Simulation summary

r²SCAN predicts that MgGeAsP (I212121) has an average electron effective mass of 0.40 mₑ.
HSE predicts that a HfZr2MoC4(11-20) slab (R3m) (d_slab = 4.8 Å) (remark: doubtful) has a DOS near EF (about ±0.2 eV) of 0.350 states/eV per atom.
GGA-PBEsol gives a neutral oxygen vacancy defect (VO) (next to 2 Pd and 1 Sb) in Pd3SbO8 (R-3m) (24-atom supercell, referenced to the pure elements) a defect formation enthalpy ΔHf of 1.74 eV.
r2SCAN+SOC predicts that a neutral platinum antisite on the gold site (PtAu) (next to 8 Au and 4 Pt) in PtAu3 (Pmmm) (platinum-rich, 32 atoms/cell) (remark: doubtful: it includes the strain energy of another functional's geometry) has a defect formation enthalpy ΔHf of 0.17 eV.
HSE gives the (100) surface of Au5Ag (Cmmm) (12.4 Å film) a DOS near EF (about ±0.2 eV) of 0.223 states/eV per atom.
rMS-RPBEl gives a neutral Zn interstitial in Cd3Zn2SSe4 (Cm) (30-atom cell, from the pure elements) (remark: doubtful: it includes the strain energy of another functional's geometry) a defect formation enthalpy ΔHf of 2.32 eV.
GGA-PBEsol predicts that an YNi6Ge6(10-11) slab (P6/mmm) (d_slab = 11.5 Å) has a surface energy of 1.41 J/m².
HISS gives a Hf4TiZn5(101) slab (P4/mmm) (d_slab = 9.5 Å) a surface energy of 2.14 J/m².
r²SCAN predicts that titanium replacing niobium (TiNb) in Nb2Pt9Au (P4/mmm) (1 of 8 replaced) has a substitution energy of -0.90 eV.
HISS gives a VOF(100) slab (Pnma) (d_slab = 10.5 Å) a maximum local spin moment of 1.722 Bohr magnetons.
PET-OMAD-S (machine-learned potential) predicts that Tl4Ga4S6TeSe (Cm) has an E_f of -0.32 eV per atom.
vdW-DF3-opt2 gives TaMoNiAl (F-43m) a DOS near EF (about ±0.2 eV) of 0.479 states/eV per atom and a mean Fermi velocity ⟨vF⟩ of 2.351 10⁵ m/s.
HISS gives a Fe8Al2Si(100) slab (C2/m) (d_slab = 5.0 Å) a work function φ of 3.91 eV.
HSE gives gallium replacing ruthenium (GaRu) in Ru2B3 (P63/mmc) (3.57% Ga doping) a DOS near EF (about ±0.4 eV) of 0.149 states/eV per atom.
GGA-PBEsol gives Ag3In2GaSe6 (C2) an E_f of -0.38 eV per atom.
optB86b-vdW gives a two-dimensional crystal of WSeTe (Pmmn) (1L) a computed Eg of 1.21 eV.
r²SCAN gives a TiMoAl2(010) slab (Imm2) (d_slab = 12.6 Å) a surface energy of 1.98 J/m².
HSE gives a NpAsS(100) slab (P4/nmm) (d_slab = 3.8 Å) (remark: doubtful) a computed Eg of 0.39 eV.
GGA-PBEsol predicts that a NbNi4P2(001) slab (P42/mnm) (d_slab = 8.8 Å) has a surface energy of 2.37 J/m².
r²SCAN predicts that chlorine replacing oxygen (Cl(O)) (3-fold site) in V2O5 (C2/m) (1 of 20 replaced) has a substitution energy of 2.32 eV.
r²SCAN gives Ti5V3N2 (I4/mmm) (remark: doubtful: the cell and its end members may not have kept one structure) a mixing enthalpy with respect to Pm-3m Ti4N and Pm-3m V4N of -28.42 meV/atom.
GGA-PBEsol gives La4AgAl (P4/mmm) a DOS near EF (about ±0.2 eV) of 1.050 states/eV per atom.
GGA-PBEsol gives BaGaSnSb3 (P21/m) a DOS near EF (about ±0.4 eV) of 0.255 states/eV per atom.
GGA-PBEsol gives iron replacing manganese (FeMn) in MnNi6Ga (P4/mmm) (1 of 4 replaced) a DOS near EF (about ±0.4 eV) of 0.974 states/eV per atom, a spin polarisation in the vicinity of the Fermi level of -4.62 %, a total magnetic moment per cell of 20.36 Bohr magnetons and a maximum local spin moment of 3.017 Bohr magnetons.
GGA-PBEsol predicts that nickel replacing zinc (NiZn) in sphalerite (ZnS) (1 of 16 replaced) has a total magnetic moment per cell of 2 Bohr magnetons and a maximum local spin moment of 1.166 Bohr magnetons.
SCAN+rVV10 gives the (100) surface of Ta4Cr (I4/m) (7.2 Å film) a computed Eg of 0.00 eV.
MS1 predicts that a neutral hydrogen vacancy defect (VH) (site 1 of 2) in H3CuZnO3Cl (P21/m) (36-atom supercell, referenced to the pure elements) (remark: doubtful: it includes the strain energy of another functional's geometry) has a defect formation enthalpy ΔHf of 1.92 eV.
GGA-PBEsol gives YAgSSe (P21) a cell volume per atom of 22.2 Å³/atom.
PET-OMat-S (machine-learned potential) predicts that molybdenum replacing manganese (MoMn) in Sc2MnGe2 (P4/mbm) (1 of 6 replaced) (remark: not the ground state) has a substitution energy of 0.29 eV.
r²SCAN gives a Ti2V2CN3(11-20) slab (R-3m) (d_slab = 7.4 Å) a work function φ of 3.54 eV.
HSE gives a Ba2HfSe4(100) slab (I4/mmm) (d_slab = 10.2 Å) a surface energy of 0.34 J/m².
When LiLa2RuO6 (P21/c) is measured, the ordered moment is 2.2 μB (for Ru, give or take 0.2, by neutron diffraction). AM05 predicts that LiLa2RuO6 (C2/m) (remark: not the ground state) has a maximum local spin moment of 1.884 Bohr magnetons.